Simulation summary

We ran r²SCAN+rVV10 on intermetallic Nb2Pd in Fmmm and found that its surface energy of the most stable facet and termination is 1.95 J m-2 and its work function Φ for the most stable facet and termination is 4.27 eV.
When intermetallic BaCuSn2(100) in Cmcm is calculated with DFT (r2SCAN), the work function is 3.25 eV.
When intermetallic ScAg2Al in Fm-3m is calculated with DFT (r2SCAN), the atomic volume is 17.6 Å³/atom. When it is measured, the volume is 17.68 Å³/atom (diffraction).
We ran DFT (r2SCAN) on a (101) slab of strontium calcium germanide (SrCaGe) in P4/nmm and found that its surface formation energy is 0.47 J m-2.